According to PBEsol, RbCdCl2Br in P4/mmm (+1% uniaxial strain along [001]) has a volume of 29.3 Å³ per atom.
According to PBEsol, MnRh₂Ga in I4/mmm (on the lattice of VRh2Ga) has a density of states within about 0.2 eV of the Fermi energy of 0.894 states/eV per atom, a mean Fermi velocity ⟨vF⟩ of 2.843 10⁵ m/s, a spin polarization near EF of 55.40 % and a maximum local spin moment of 2.993 μ_B.
According to GW (G0W0 from PBE), SnSSe in P6₃mc (+3% biaxial strain in the (0001) plane, other dimensions held) has a calculated smallest direct gap of 1.552 eV.
According to r2SCAN, Sr₄Ga₆O₁₂S in I-43m (+2.25% biaxial strain in the (001) plane) has a calculated smallest direct gap of 2.870 eV.
At the SevenNet-0 (machine-learned potential) level, UIn₃ in Pm-3m shows a B0 of 68 GPa.
At the r2SCAN level, InGa2BP4 in P-42m shows a calculated band gap of 0.85 eV.
Experiment gives CS2 (Cmce) a highest zone-centre phonon of 1530 cm⁻¹ (ATR infrared). At the CHGNet 0.3.0+D3(BJ) (machine-learned potential) level, CS₂ in P4₂/mnm (remark: doubtful: it relaxed to a cell whose proportions differ from the given one's by over 8%; without LO-TO splitting) shows a highest Γ-point phonon frequency of 1696 cm-1.
At the r2SCAN level, Li₇Ag₂ in P-31m shows a formation enthalpy of -0.07 eV atom⁻¹.
At the BEEF-vdW level, CrPt₂Cd in P4/mmm shows a formation enthalpy of -0.28 eV atom⁻¹.
According to PET-MAD-S 1.6 (machine-learned potential), GaBSi₄Sb₂ in I-4 (remark: without LO-TO splitting) has a highest Γ-point phonon frequency of 703 cm-1.
According to PBEsol, Pd₁₀CdGaAs₂ in Pmmm has a volume of 15.5 Å³ per atom.
At the LDA level, Y2HfZrZn12 in P-6m2 shows a density of states within about 0.4 eV of the Fermi energy of 0.447 states/eV per atom.
According to r2SCAN, InB₃NP₃ in Pm (at 12 GPa) has an a of 4.994 Å, a lattice parameter b of 2.840 Å, a unit-cell edge length c of 7.537 Å, a crystal density of 4.537 g cm⁻³, a mean nearest-neighbor separation of 1.842 Å and a smallest first-neighbour distance of nitrogen of 1.521 Å.
According to PBEsol, Cu₂HgGeS₄ in C2 has an E − E(I-42m ordering) of 14.75 meV per atom.
At the TASK level, ordered Mg₀.₇₅Zn₀.₂₅S₀.₂₅Te₀.₇₅ in R3m (remark: doubtful) shows an effective mass of electrons of 0.28 mₑ.
According to LDA, La4Al2O in I4/mmm (on the lattice of La4In2O) has a density of states within about 0.2 eV of the Fermi energy of 0.887 states/eV per atom.
According to HSE06, Ba₂FeTaO₆ in P4/mmm (-0.8% biaxial strain in the (001) plane) (remark: not the ground state) has a maximum local spin moment of 4.236 μ_B.
At the r2SCAN level, Y₄AlS₃ in I4/mmm (on the lattice of Y4InS3) shows a calculated band gap of 0.00 eV.
According to LDA, ordered K₀.₅Li₀.₅NbO₃ in Amm2 has an effective mass of electrons of 0.56 mₑ.
At the PBEsol level, Ni₅Cu₇ in P3m1 shows a formation enthalpy of 0.02 eV atom⁻¹.
At the mBEEF level, BaMg3O4 in Cmmm shows an effective mass of electrons of 0.33 mₑ.
According to LDA, ScSi₂ in I4₁/amd (remark: doubtful: it includes the strain energy of another functional's geometry) has a formation enthalpy of -0.46 eV atom⁻¹.
At the PET-OMat-S (machine-learned potential) level, Ca₈BiAsTe₄Br₂ in C222 shows a minimum optical phonon frequency ω_min at the Γ point (imaginary modes negative) of 50.22 cm-1.
According to vdW-DF2, Ba₂AgAuIn in Imm2 (-1.2% uniaxial strain along [010]) (remark: doubtful: it relaxed to a cell whose proportions differ from the given one's by over 8%) has a volume of 35.7 Å³ per atom.